DFT results

Task: estimate the GFN1-xTB (tight binding) result for AlGa3P3N [R3m].
Answer: elastic tensor component C44 32.32 GPa, VRH Poisson's ratio 0.277, empirically estimated Vickers hardness 5.725 GPa, isotropic aggregate VP 5.839 km s⁻¹, polycrystalline transverse sound velocity 3.245 km s⁻¹ and Debye temperature (elastic) 397.9 K

Q: What does PBE give for Cd3Be3S4Se2 [P3m1]?
A: The hole conductivity effective mass (directional harmonic mean) is 0.533 m0.

Q: What does PBEsol give for ordered Cd0.75Hg0.25Te [P-43m]?
A: The theoretical minimum direct band gap is 0.241 eV.
As measured, Cd0.75Hg0.25Te (alloy, F-43m) has an optical gap of 1.15 eV (film, electrodeposited as x = 0.72, annealed at 300 C with Hg loss, optical absorption).

Q: What does LDA give for a sheet of Mo3SnTe8?
A: The N(E) within ~0.2 eV of EF is 0.457 states/eV per atom.

Task: estimate the LDA result for ordered GeS0.5Se0.5 [Pmn2_1] ((010) biaxial strain, ε = -1.6%).
Answer: theoretical bandgap energy 0.37 eV
Measurements on unstrained GeS0.5Se0.5 (alloy, Pnma) find a band gap of 1.38 eV (polarised absorption and photoreflectance).

Task: estimate the WC result for TiHfMoSi6 [P2].
Answer: volume 14.4 Å^3/atom

Task: estimate the r2SCAN result for K2TlCrF6 [Fm-3m].
Answer: theoretical Eg sampled on the k-grid (possibly larger than the full-zone gap, set to 0 when less than 0.1 eV) 3.30 eV

Q: What does PBEsol give for paraelectric lithium metaniobate (remark: doubtful: it includes the strain energy of another functional's geometry)?
A: The ΔHf is -2.61 eV atom⁻¹.
As measured, LiNbO3 (hexagonal, R3c) has a formation enthalpy of -1365.2 kJ/mol (298 K).

Q: What does HSE06@PBE give for HgZn2SeTe2 [I-4m2]?
A: The theoretical bandgap energy is 0.83 eV.

Task: estimate the vdW-DF2 result for Cr2F5 [C2/c] (spins ferromagnetic).
Answer: theoretical bandgap energy 0.24 eV

Q: What does PBE+U give for GdPbBi [I41/amd]?
A: The maximum atom-resolved spin moment is 6.960 μB.

Q: What does PBE+D3(BJ) give for ZrSnS4 [P-3m1] (constrained to the VSnS4 lattice)?
A: The average nearest-neighbor distance ⟨dNN⟩ is 2.521 Å and the mean bond length between the Zr site and its 6 nearest neighbours is 2.519 Å.

Task: estimate the PBEsol result for Sc2GaN3 [Immm].
Answer: calculated density 5.249 g/cc, average nearest-neighbor distance ⟨dNN⟩ 2.167 Å, a-axis length 3.107 Å, lattice constant b 4.459 Å, lattice parameter c 9.209 Å and mean bond length between the Ga site and its 6 nearest neighbours 2.180 Å

Q: What does PBEsol give for NdAuPb [P63mc] (on the lattice of NdAuSn)?
A: The N(E) within ~0.2 eV of EF is 2.101 states/eV per atom, the degree of spin polarisation around EF is 87.64 % and the maximum atom-resolved spin moment is 3.070 μB.

Task: estimate the PBE result for Ca6SiGeO2 [Imm2] (+0.8% uniaxial strain parallel to [100]).
Answer: longest Ge–neighbour distance in the first coordination sphere 3.634 Å and mean ε_trans -0.136 %

Q: What does PBE give for MoCoNiCu [I-4m2] (sheared by +0.75% between the [110] and [001] axes)?
A: The N(E) within ~0.2 eV of EF is 0.819 states/eV per atom, the avg. Fermi velocity vF is 2.733 10⁵ m/s, the strain energy is 0.215 meV/atom and the tangential stress is 0.756 GPa.

Q: What does SevenNet-0 (machine-learned potential) give for Y3In2Al3N8 [Cm]?
A: The volume is 12.1 Å^3/atom.

Q: What does PBEsol give for PbBiFeTiO6 [Imm2] ((100) biaxial strain, ε = -1.5%)?
A: The volume is 12.9 Å^3/atom.

Task: estimate the PBE+D4 result for BiInO2Te [I4mm].
Answer: N(E) within ~0.2 eV of EF 0.191 states/eV per atom

Q: What does HSE06@PBE give for ilmenite-type zinc tin trioxide [R-3]?
A: The theoretical bandgap energy is 2.98 eV.
Measurements on ZnSnO3 (R-3) find a band gap of 3.7 eV (powder, optical absorption).

Task: estimate the PBEsol result for a sheet of MnPTe3 (+1.5% biaxial strain in its plane).
Answer: total magnetic moment per atom 0.32 μB per atom

Q: What does PBE give for NaKO [F-43m]?
A: The volume is 18.9 Å^3/atom.

Task: estimate the rev-vdW-DF2 result for Ge2Ga2Se5 [P-3m1].
Answer: ΔHf -0.35 eV atom⁻¹

Q: What does HSE06 give for ordered Al0.25In0.75N [Cm] ((010) biaxial strain, ε = -2.25%)?
A: The theoretical minimum direct band gap is 1.641 eV.